First-principles data

Crystal	Space group	Case	Theory	Remark	Result	experiment
YPb3	Pm-3m	-	optB88-vdW	-	mean atomic volume 29.0 Å³ per atom	volume = 28.05 Å³/atom (diffraction)
rhombohedral GeBi2Se4	R-3m	-	DFT (LDA)	-	C33 78.11 GPa; C44 24.92 GPa; Poisson's ratio (Voigt–Reuss–Hill average) 0.353; polycrystalline longitudinal elastic wave velocity vl 3.219 km/s; aggregate shear-wave velocity VS 1.532 km/s; Debye temperature derived from elastic moduli 177.2 K	-
orthorhombic LaHfNO2	I212121	-	DFT-r2SCAN	-	mean atomic volume 13.8 Å³ per atom	-
Sn2Ge2P2IBr	-	sheet, +0.75% biaxial strain in its plane	DFT-PBEsol	doubtful: the k-points may have missed a band edge, or a crossing of bands	average electron effective mass 0.31 mₑ	-
Sr2HfSnO6	I4/m	-	DFT (LDA)	-	lowest zone-centre optic mode frequency (negative when imaginary) -59.93 cm⁻¹	-
tetragonal TiVNbCo9	P4mm	-	DFT-PBE	-	mean atomic volume 11.4 Å³ per atom	-
orthorhombic Ti2Mo2CN3	Imm2	+6.75% [001]/[100] shear strain	PBE+D2	-	N(E) within ~0.2 eV of EF 0.365 states/eV per atom	-
tetragonal TaNbCo6	P4/mmm	+1.6% axial strain in the [001] direction	MACE-MPA-0 (machine-learned potential)	-	mean atomic volume 12.2 Å³ per atom	-